| Formula | Space group | Case | experimental value | Method | Work function φ [eV] |
|---|---|---|---|---|---|
| Zr7N8 | P-1 | (-212) surface | - | DFT-PBEsol | 2.57 |
| LaIr2As2 | P4/nmm | (112) surface | - | r²SCAN+rVV10 | 4.11 |
| Hf4O | Cmce | (131) surface | - | r²SCAN+rVV10 | 3.68 |
| Ta3Te2 | I4/mmm | (001) surface | - | r²SCAN+D4 | 3.71 |
| Ca5Pt3 | I4/mcm | (211) surface | - | r²SCAN+rVV10 | 2.87 |
| Zr5Sn3 | P63/mcm | (10-10) surface | - | r²SCAN+rVV10 | 4.38 |
| ordered Hg0.5Cd1.5Pb | R-3m | (01-12) surface | - | DFT-r2SCAN | 3.95 |
| HfCuSi | Pnma | (013) surface | - | DFT-r2SCAN | 4.20 |
| Ca3Mg7Pt4 | C2/m | (40-1) surface | - | DFT-r2SCAN | 2.99 |
| Y4SeS2 | R-3m | (10-17) surface | - | DFT-r2SCAN | 2.75 |
| Sc3SbS | C2/c | (010) surface | - | r²SCAN+rVV10 | 3.85 |
| Heusler Co2MnSi | - | (331) surface | - | DFT-r2SCAN | 4.34 |
| Nb2Ir | P42/mnm | (301) surface | - | r²SCAN+rVV10 | 3.86 |
| Cu4ZnAl5 | P-3m1 | (11-20) surface | - | DFT-r2SCAN | 4.66 |
| RuIr2 | Immm | (031) surface | - | DFT-r2SCAN | 5.34 |
| Pt3Si4 | C2/m | (20-1) surface | - | DFT-r2SCAN | 4.92 |
| ordered Hf0.75Zr0.125Ti0.125 | P-6m2 | (11-22) surface | - | DFT-r2SCAN | 3.41 |
| Ti5VIr6 | Immm | (001) surface | - | DFT-r2SCAN | 4.56 |
| YCoSi2 | Cmcm | (101) surface, spin-unpolarized | - | DFT-r2SCAN | 4.30 |
| alpha-Zr | - | (10-10) surface | Zr (P63/mmc): work function 4.05 eV (photoelectric measurement) | DFT-r2SCAN | 3.75 |
| Sc3Ag4Al4 | Immm | (110) surface | - | DFT (LDA) | 4.13 |
| CaZrAu2Ga2 | P-6m2 | (0001) surface | - | DFT-r2SCAN | 2.24 |
| Al12Si | Im-3 | (110) surface | - | DFT-r2SCAN | 4.21 |
| Sc3Si | P42/n | (101) surface | - | DFT-r2SCAN | 3.35 |